Simulation summary

Formula	Space group	Theory	Volume [A^3/atom]	expt.
silver aluminum ditelluride	P-4m2	HSE06	30.8	AgAlTe2 (I-42d): volume 29.31 Å³/atom (diffraction)
Hf2CuGa	Amm2	N12	17.4	-